monoclinic NaGeCl3 in P2_1/c, #14 | HSE | calculated lowest direct bandgap 4.40 eV | calculated band-gap energy (incl. SOC) 4.29 eV
CaAu2SiTe4 in I222 | HSE | calculated lowest direct bandgap 1.04 eV | calculated band-gap energy (incl. SOC) 1.01 eV | calculated smallest direct gap including spin–orbit coupling (SOC) 1.02 eV
triclinic C24H24N2O8 in P-1, #2 | HSE | calculated lowest direct bandgap 3.32 eV | calculated band-gap energy (incl. SOC) 3.26 eV
rhombohedral Zn2CsSbBr8 in R-3, #148 | HSE | calculated lowest direct bandgap 3.64 eV | calculated band-gap energy (incl. SOC) 3.29 eV | calculated smallest direct gap including spin–orbit coupling (SOC) 3.31 eV
ScHTe in P-6m2 | r²SCAN | calculated lowest direct bandgap 0.85 eV | calculated band-gap energy (incl. SOC) 0.78 eV
BaLaInO4 in Pca21 | HSE | calculated lowest direct bandgap 4.16 eV | calculated band-gap energy (incl. SOC) 4.16 eV
triclinic InPuO6H2 in P-1, #2 | HSE | calculated lowest direct bandgap 3.10 eV
half-Heusler NiDySb | HSE (remark: 4f levels left out) | calculated lowest direct bandgap 1.54 eV | calculated band-gap energy (incl. SOC) 0.43 eV | calculated smallest direct gap including spin–orbit coupling (SOC) 1.46 eV [expt.: band gap = 0.13 eV (quoted experiment)]